Calculated properties

Within HSE06, a sheet of Bi2SbGaTe6 (Pm) (1 layer) (remark: doubtful: it includes the strain energy of another functional's geometry) is found to have a formation energy of -0.19 eV/atom. Within r2SCAN, the neutral K vacancy (V_K) in CsKSb₃ (Fmmm) (30-atom cell, from the pure elements) is found to have a formation energy of 2.14 eV. A neutral Ni-on-As antisite defect (Ni_As) in SrNi₄SbAs₂ (P4/mmm) (32-atom cell) was studied in r2SCAN, where its density of states within about 0.4 eV of the Fermi level equals 0.752 states/eV per atom. Within r2SCAN, the ZrCo₆Si₆(101̄1) surface (P6/mmm) (3.7 Å film) is found to have a theoretical band gap of 0.00 eV. TiCu3Ag5 (Imm2) was studied in EAM (force field), where its transverse speed of sound in a polycrystal equals 2.015 km/s and its elastic Debye temperature equals 269.4 K. the Ca₄Pt₃(101̄1) surface (R3̄m) (4.1 Å film) was studied in MACE-MPA-0 (machine-learned potential), where its surface energy equals 0.64 J/m2. A 2D sheet of TiBi (P4/nmm) (2 layers) was studied in LDA, where its work function equals 4.56 eV. The (010) surface of Na2Cu2ZrS4 (C2/m) (5.5 Å film) was studied in AM05 (remark: doubtful: it includes the strain energy of another functional's geometry), where its surface energy equals 0.77 J/m2. Within HSE06, the ordered In₁.₅Al₀.₅NAs(010) surface (Cm) (7.3 Å film) is found to have an electron affinity of 4.36 eV. Neutral N in an interstitial position (Nᵢ) in Hf₄GeC₂Bi (P6̄m2) (32-atom cell) was studied in SOGGA11, where its density of states within about 0.4 eV of the Fermi level equals 0.370 states/eV per atom. Within r2SCAN, a (101) film of BaPt4Al4 (about 8 Å thick (on the ordered crystal's own axes)) is found to have a work function of 4.23 eV. F substituting for O (F_O) (site 3 of 4) in strontium tetraborate (Pmn2₁) (1 in 28) was studied in HSE06, where its theoretical widest gap near the Fermi level equals 5.015 eV, its theoretical gap between filled and empty levels equals 3.041 eV, its net spin moment of the cell equals 1 μB and its largest spin moment on one atom equals 0.217 μB. As measured, undoped SrB4O7 (orthorhombic Pmn21) has an optical gap of 10.33 eV (optical absorption edge). Within r2SCAN, ScCoCuIn (F-43m) is found to have a density of states within about 0.2 eV of the Fermi level of 0.374 states/eV per atom, a mean Fermi velocity of 4.765 10⁵ m/s and a spin polarisation near the Fermi level of 10.41 %. Within r2SCAN, Mg₂Sc₆N (Fm3̄m) is found to have a lattice constant a of 9.136 Å. The (001) surface of ScTaO4 (P21) (15.4 Å film) was studied in PBEsol, where its electron affinity equals 1.26 eV. Within HSE06, a neutral Cd vacancy (site 2 of 2) in Mg3Cd2Zn3O8 (Pm) (32-atom cell) is found to have a theoretical gap between filled and empty levels of 1.254 eV, a net spin moment of the cell of 2 μB and a largest spin moment on one atom of 0.740 μB. Within PBEsol, Ir₃CoCu₂Al₆ (Pmm2) is found to have a lattice constant a of 2.929 Å, a lattice constant b of 4.201 Å and a lattice constant c of 12.62 Å. Within HSE06, CoAl3 (P-3m1) is found to have a theoretical band gap of 0.00 eV. Within PBEsol, a neutral S vacancy (site 4 of 5) in a sheet of NbW2S5Te (27-atom cell) (remark: doubtful) is found to have a work function of 4.93 eV. Within vdW-DF2, a thin film exposing the (112̄0) face of SrIrNiZn (about 8 Å thick) is found to have a density of states within about 0.2 eV of the Fermi level of 0.748 states/eV per atom. Within r²SCAN+rVV10, a neutral S-on-Te antisite in Pt2S2SeTe (P2/m) (24-atom cell) is found to have a mean outward shift of the defect site's first shell of neighbours of -0.077 Å and a largest shift of a host atom of 0.198 Å. A neutral Te-on-Zr antisite defect (Te_Zr) in Zr₂N₂Te (P3̄m1) (30-atom cell) was studied in SCAN+rVV10, where its density of states within about 0.4 eV of the Fermi level equals 0.102 states/eV per atom. A neutral Ti vacancy in Ti2VSi6 (C222) (36-atom cell, from the pure elements) was studied in PBEsol, where its formation energy equals 4.02 eV. Within rSCAN, Ge substituting for Si (Ge_Si) (next to 6 Hf, 2 Pd and 1 Si) in Hf₃Pd₄Si₄ (Immm) (25% Ge) is found to have a density of states within about 0.4 eV of the Fermi level of 0.296 states/eV per atom.